With PBEsol, we obtain for PdBe [No. 221] (on the lattice of PdCu) a density of states within about 0.2 eV of the Fermi energy of 0.469 states/eV per atom and a ⟨v$_{F}$⟩ of 6.022 10⁵ m/s.

With MACE-MPA-0 (machine-learned potential), we obtain for B$_{2}$PSb [No. 160] (+1.5% uniaxial strain along [0001]) a strain energy E$_{s}$ of 1.966 meV atom⁻¹ and an applied uniaxial stress (σ > 0 for tension) of 2.794 GPa.

Calculations on CdTe with PBE yield an atomic volume of 36 Å^3/atom. When CdTe (F-43m) is measured, the volume is 34.01 Å³/atom (diffraction).

With r²SCAN, we obtain for rock-salt LaSe [Fm-3m] (+1% biaxial strain in the (001) plane) a density of states within about 0.2 eV of the Fermi energy of 0.579 states/eV per atom, a ⟨v$_{F}$⟩ of 7.099 10⁵ m/s, a direction-averaged Drude plasma frequency of 5.585 eV, an in-plane Drude plasma frequency of 5.532 eV, a Drude plasma frequency for light polarized along c of 5.689 eV and an orientation-averaged ρλ product of 11.99 10⁻¹⁶ Ω m².

Calculations on In2AlSbAs2 [I-4m2] with PET-OMAD-S (machine-learned potential) yield a lowest ω$_{opt}$(Γ) (< 0 if imaginary) of 41.19 cm-1.

With PBEsol, we obtain for NaGaTe2 [I-42d] (on the lattice of CuGaTe2) a hole effective mass m$_{h}$* harmonically averaged over directions of 0.392 m_0.

With PBE, we obtain for LuB$_{2}$ [No. 191] (on the lattice of MgB2) a calculated bandgap of 0.0 eV.

With PBEsol, we obtain for wurtzite ZnTe [P63mc] (remark: without LO-TO splitting) a highest phonon wavenumber at q = 0 (without LO–TO splitting) of 184 cm-1. As measured, ZnTe (zinc blende, F-43m) has a highest zone-centre phonon of 177 cm⁻¹ (single crystal, 300 K, off-resonance Raman).

Calculations on anti-NiAs-type NbN with PBEsol yield a lowest ω$_{opt}$(Γ) (< 0 if imaginary) of 178.2 cm-1, an e-ph resistivity at 300 K (I ∥ ab) of 15.88 μΩ-cm, a phonon-limited resistivity along the c axis at 300 K of 12.99 μΩ-cm, a dimensionless electron–phonon coupling λ$_{el}$-ph of 0.187 and a 300 K electron mean free path of 15.46 nm. In experiments on NbN (cubic, Fm-3m), the resistivity is 58 μΩ cm. In experiments on NbN (fcc, Fm-3m), the resistivity is 78 μΩ cm. In experiments on NbN (phase not stated), the electron–phonon coupling constant is 0.95 (femtosecond pump-probe reflectivity).

With PBE, we obtain for LiH [Fm-3m] an incompressibility of 36 GPa. Experiment gives it a bulk modulus of 36 GPa (NaCl).

Calculations on rock-salt KCl [Fm-3m] with PBE yield a Voigt–Reuss–Hill shear modulus of 9.46 GPa, an E$_{VRH}$ of 23.92 GPa, an elastic stiffness constant C$_{11}$ of 37.99 GPa, an elastic stiffness constant C$_{12}$ of 6.35 GPa, an elastic stiffness constant C$_{44}$ of 6.62 GPa and a Voigt-Reuss-Hill Poisson ratio ν$_{VRH}$ of 0.264. Experiment gives KCl (Fm-3m) a shear modulus of 9.4 GPa (295 K, Voigt-Reuss-Hill average of measured elastic constants), a Young's modulus of 23 GPa (polycrystal, 298 K), a C11 of 40.69 GPa (cubic, single crystal, 298 K), a C12 of 6.9 GPa (cubic, single crystal, 298 K, adiabatic), a C44 of 6.2 GPa (rock-salt, single crystal, 293 K) and a Poisson's ratio of 0.28 (rock salt, 298 K, Hill average from single-crystal elastic constants, ultrasonic pulse).

With r²SCAN, we obtain for TiMoC [No. 156] an in-plane ρλ product of 36.30 10⁻¹⁶ Ω m² and a ρλ figure of merit for c-axis transport of 28.40 10⁻¹⁶ Ω m².

With PBEsol, we obtain for Ti$_{2}$Ag [No. 139] (-1.5% biaxial strain in the (001) plane) (remark: doubtful) a d$_{max}$ from Ti to its first coordination shell of 2.901 angstrom.

With PBE, we obtain for Cu (+0.8% biaxial strain in the (001) plane) an in-plane ρλ product of 6.758 10⁻¹⁶ Ω m², a ρλ figure of merit for c-axis transport of 6.824 10⁻¹⁶ Ω m², a strain energy E$_{s}$ of 0.139 meV atom⁻¹ and an average in-plane stress (tensile positive) of 0.564 GPa.

With PET-OMAD-S (machine-learned potential), we obtain for half-Heusler ScNiSb [F-43m] (remark: without LO-TO splitting) a highest phonon wavenumber at q = 0 (without LO–TO splitting) of 245 cm-1.

With WC, we obtain for NaCl-type BaSe a hole effective mass m$_{h}$* harmonically averaged over directions of 0.456 m_0.